DFT results

Formula	Symmetry	Functional	Formation energy from the elements [eV/atom]	experiment
PbCdTeO6	#150	r²SCAN	-1.12	-
β-magnesium silicide	-	r²SCAN	-0.20	formation enthalpy = -67 kJ/mol
CsLa2Y2Te5	R-3m	r2SCAN+rVV10	-1.72	-
Mn2IrAu	#129	r²SCAN	-0.36	-